crystal & symmetry & system & functional & remark & result & experiment \\
\hline
4H-copper(10-10) surface & - & 8.9 Å thick & GGA-PBE & doubtful: the k-mesh, or the interpolation on it, may be too coarse & density of states within about 0.2 eV of the Fermi energy 0.350 states/eV per atom & - \\
zinc telluride & - & - & GGA-PBE & - & V/N 29.5 Å3/atom & volume = 28.22 Å³/atom (diffraction) \\
In$_2$GaS$_3$ & - & 2D form & PET-MAD-S 1.6 (machine-learned potential) & - & ΔH$_f$ -0.71 eV atom⁻¹ & - \\
rhombohedral C$_3$Si$_5$(11-20) surface & R3m & 7.9 Å thick & GGA-PBE & - & density of states within about 0.2 eV of the Fermi energy 0.290 states/eV per atom & - \\
tetragonal SrAg$_2$Si$_2$(100) surface & I4/mmm & 6.5 Å thick & GGA-PBEsol & - & computed band-gap energy 0.00 eV & - \\
rutile TiO2 & P42/mnm & neutral H interstitial, 24-atom cell & GGA-PBEsol & - & computed maximum gap around the Fermi energy 2.202 eV; computed energy of the lowest unoccupied state relative to the highest occupied state 0.000 eV & undoped TiO2 (rutile, P42/mnm): band gap = 3.1 eV (bulk) \\
orthorhombic nickel monosilicide(110) surface & Pnma & 8.4 Å thick & vdW-DF2 & - & electron work function 4.62 eV & NiSi (Pnma): work function = 4.82 eV \\
Hf2TiCN2 & P-3m1 & - & DFT-LDA & - & density of states within about 0.4 eV of the Fermi energy 0.323 states/eV per atom & - \\
trigonal In$_3$AlGa$_2$P$_3$As$_3$(10-10) surface & P31m & 6.2 Å thick & HSE06@PBE & - & valence band maximum below the vacuum level 5.71 eV & - \\
In2BPSb2 & P3m1 & - & GGA-PBEsol & doubtful: it includes the strain energy of another functional's geometry & ΔH$_f$ 0.25 eV atom⁻¹ & - \\
FeNbSe4 & Cm & sheet, 2 layers & DFT-LDA & doubtful & electron work function 5.00 eV & - \\
hexagonal Au$_2$AgSn & P-6m2 & As$_\text{Sn}$, 1/8 substitution & GGA-PBE & doubtful: it includes the strain energy of another functional's geometry & ΔE$_{sub}$ 0.64 eV & - \\
InCr2FeO4Cl4 & - & sheet & DFT-LDA & not the ground state & computed band-gap energy 0.00 eV & - \\
monoclinic CdCoCl$_4$ & C2/m & 2D form, 1 monolayer & rev-vdW-DF2 & - & largest single-site spin moment (m$_{max}$) 2.499 μB & - \\
low quartz (silica) & - & (0001)-oriented surface, 7.3 Å thick & HSE06 hybrid DFT & - & electron affinity 4.54 eV & SiO2 (amorphous): electron affinity = 0.9 eV (300 K, approximate) \\
wilkmanite (trinickel tetraselenide) & - & - & GGA-PBEsol & doubtful: it includes the strain energy of another functional's geometry & ΔH$_f$ -0.24 eV atom⁻¹ & - \\
rhombohedral LiGeSi & R3m & - & r²SCAN+D3(BJ)-ATM & - & density of states within about 0.2 eV of the Fermi energy 0.271 states/eV per atom; average Fermi velocity 7.874 10⁵ m/s & - \\
monoclinic Sr$_2$InSbN$_4$(100) surface & C2/m & 11.6 Å thick & MACE-MPA-0 (machine-learned potential) & - & γ$_{surf}$ 1.23 J m⁻² & - \\
CaPd$_2$As$_2$ & - & (100)-oriented film, thickness t ≈ 9 Å (ordered-cell indices), Si substitution at the outermost As sites & r2SCAN meta-GGA & - & electron work function 4.10 eV & - \\
monoclinic TiSnSSe$_3$ & Pm & - & PBE+D3(BJ) & - & frequency of the lowest Γ-point optical mode (negative values denote imaginary frequencies) 51.59 cm⁻¹ & - \\
L12 PtAu$_3$(111) surface & Pm-3m & 9.3 Å thick & GGA-PBE & - & electron work function 5.28 eV & - \\
cubic germanium nitride & I-43d & neutral Vac$_\text{Ge}$, 28-site supercell, μ_Ge at the Ge-rich limit & GGA-PBEsol & doubtful: it includes the strain energy of another functional's geometry & formation energy 7.62 eV & - \\
rhombohedral ordered PbS$_{0.75}$Se$_{0.25}$(10-10) surface & R-3m & 4.9 Å thick & PET-MAD-S 1.6 (machine-learned potential) & - & γ$_{surf}$ 0.28 J m⁻² & - \\
Pd & Fm-3m & (001) surface, 5.8 Å film & PET-OMat-S (machine-learned potential) & - & γ$_{surf}$ 1.49 J m⁻² & Pd (fcc, Fm-3m): mean surface energy = 2.1 J/m² \\
GeSb2S2Te2 & R3m & - & rev-vdW-DF2 & - & V/N 27.0 Å3/atom & - \\
WTeMo2O12 & P4 & - & GGA-PBEsol & - & computed band-gap energy 0.66 eV & - \\
SnGe2N4 & P21/m & - & GGA-PBEsol & doubtful & hole effective mass (harmonic mean over directions) 4.958 m_0 & - \\
monoclinic ordered Pt$_3$Si$_{0.5}$Ge$_{1.5}$ & C2/m & - & GGA-PBE & - & density of states within about 0.4 eV of the Fermi energy 0.371 states/eV per atom; formation energy referenced to the Cmcm phases of Pt$_3$Ge$_2$ and Pt$_3$Si$_2$ 9.700 meV/atom & - \\
Zn3SSe2 & P3m1 & (11-20) surface, 6.0 Å film & PET-MAD-S 1.6 (machine-learned potential) & - & γ$_{surf}$ 0.49 J m⁻² & - \\
orthorhombic IrPtGe$_2$(100) surface & Pmn2$_1$ & 5.5 Å thick & SevenNet-0 (machine-learned potential) & - & γ$_{surf}$ 1.02 J m⁻² & - \\
monoclinic Ni$_3$Bi$_4$(001) surface & C2/m & 16.6 Å thick & SevenNet-l3i5 (machine-learned potential) & - & γ$_{surf}$ 0.39 J m⁻² & - \\
rocksalt cadmium oxide(110) surface & - & 5.0 Å thick & BLYP & doubtful: it includes the strain energy of another functional's geometry & γ$_{surf}$ 0.96 J m⁻² & CdO (Fm-3m): mean surface energy = 0.5 J/m² (rough surface enthalpy from heat of dissolution of powder, heat of solution calorimetry) \\